DFT results

formula & space group & case & theory & remark & V/N [Å³/atom] & expt. \\
\hline
PtNi & R$\bar{3}$m & - & PBEsol & - & 13.0 & - \\
TiSi3O8 & P-6m2 & P-6m2 order with 30% unlike pairs & MACE-MPA-0+D3(BJ) (machine-learned potential) & - & 18.8 & - \\
ordered CdS$_{0.6}$Se$_{0.2}$Te$_{0.2}$ & Imm2 & - & MACE-MPA-0 (machine-learned potential) & - & 28.9 & - \\
CuAl2 & P-3m1 & - & EAM (force field) & doubtful: it relaxed to a cell whose proportions differ from the given one's by over 8% & 15.2 & CuAl2 (I4/mcm): volume 14.96 Å³/atom (diffraction) \\
InSc$_2$N$_3$ & Immm & - & SevenNet-0 (machine-learned potential) & - & 12.0 & - \\
ordered ZrGe$_{0.5}$Si$_{0.5}$O$_4$ & I$\bar{4}$ & uniaxially strained by -1.6% along [100] & PBE & - & 10.4 & - \\
W6ZnSiSe6 & P-6 & at 3 GPa & GFN1-xTB (tight binding) & - & 19.3 & - \\
Au2AgSn2 & P3m1 & - & PBE & - & 23.3 & - \\